| crystal | space group | case | method | remark | result | observed |
|---|---|---|---|---|---|---|
| Y3Si6N11 | P4bm, tetragonal | +2% uniaxial strain along [001] | MACE-MPA-0+D3(BJ) (machine-learned potential) | - | volume 12 Å³/atom | - |
| AgNO2 | Imm2 | +2.4% uniaxial strain along [100], other dimensions held | rev-vdW-DF2 | - | calculated smallest direct gap 1.686 eV | - |
| Cu3Bi3Sn2 | P4mm, tetragonal | on the lattice of Cu3In3Sn2 | PBE | doubtful | density of states within about 0.2 eV of the Fermi level 0.485 states/eV per atom | - |
| NaBa3N | P63/mmc | +3% shear strain between [0001] and [1-100] | r²SCAN | - | mean distance to the nearest neighbour 3.029 Å | - |
| Au12Sn3Sb | Pmm2 | - | PBEsol | - | density of states within about 0.4 eV of the Fermi level 0.285 states/eV per atom | - |
| Sr2WTeO8 | I-4, tetragonal | - | r²SCAN | - | density 5.748 g/cm³; mean distance to the nearest neighbour 1.941 Å; lattice constant a 5.459 Å; lattice constant c 11.91 Å; mean distance from the Sr site to its 8 nearest neighbours 2.594 Å | - |
| Rh3AgB4 | Pmm2, orthorhombic | - | PBE | - | lattice constant a 3.585 Å; lattice constant b 3.785 Å; lattice constant c 6.306 Å; density 8.922 g/cm³; mean distance to the nearest neighbour 2.073 Å; shortest distance from Ag to its first shell of neighbours 2.362 Å | - |
| RuCoNi2Si8 | Cmmm, orthorhombic | +0.75% biaxial strain in the (001) plane | r²SCAN | - | volume 13 Å³/atom | - |
| HfReS2Se2 | P-6m2, hexagonal | on the lattice of MoReS2Se2 | r²SCAN | - | magnetic moment 0.1 μB/atom | - |
| Mg2SnSiN4 | I-4, tetragonal | +0.75% uniaxial strain along [100] | HSE06@PBE | - | calculated band gap 3.5 eV | - |
| Ta5NbC2N4 | Cm, monoclinic | +3% uniaxial strain along [001], other dimensions held | r²SCAN | doubtful | energy relative to the unstrained cell 16.12 meV/atom | - |
| zirconium silicon sulfide | P4/nmm, tetragonal | +0.8% uniaxial strain along [100] | HSE06 | - | calculated band gap 0.0 eV | unstrained ZrSiS (tetragonal layered, P4/nmm): band gap 0 eV (metallic, no gap) |